MgTiSeCl3 in P3m1, u: 7.0, double counting: following, kelvin: 600 by PBEsol+DMFT at 600 K with U = 7 eV => smaller of the magnetic-ion shares of the valence and conduction band edge states in DMFT, taken as 0 when no gap exists or a wide band sets it 0.0 %
TlOBr in R-3m, No. 166 by vdW-DF3-opt2 => net spin moment 0.0 μB/atom
TlInS2 in I4/mcm by PBEsol => calculated bandgap energy 0.7 eV; vs experimental value: TlInS2 (C2/c): band gap = 2.2 eV (indirect)
ZrI3 in Cmcm, No. 63 by r²SCAN+D4 => net spin moment 0.0 μB/atom
B2 TiZn(110) surface by r²SCAN => surface energy γ 2.1 J m-2
BiTaO4 in P21212, No. 18 by HSE06 => calculated bandgap energy 3.2 eV; vs experimental value: BiTaO4 (P-1): band gap = 3.06 eV (powder, UV-vis diffuse reflectance)
Ca3Mn2ZnP4 in P3m1, No. 156 by r²SCAN+rVV10 => volumetric mass density 3.29 g/cm3, cohesive energy per atom 3.94 eV per atom
Na3Pu2F12 in P1, No. 1 by r²SCAN (remark: the magnetic order is undecided) => net spin moment 0.4 μB/atom
CdV2O5Cl2 in C2/m, No. 12 by r²SCAN+rVV10 => E_form -2.1 eV per atom
Ca2FeAlO5 in Ima2 by r²SCAN => maximum altermagnetic spin splitting 0.03 eV, average altermagnetic spin splitting 0.007 eV, energy of the lowest non-altermagnetic order relative to the lowest altermagnetic order 3.8 meV per magnetic atom
LiAg3S2 in Pccm, No. 49 by r²SCAN+rVV10 => E_form -0.4 eV per atom
MgCdF4 in I41/a by HSE06 => calculated direct band gap 6.80 eV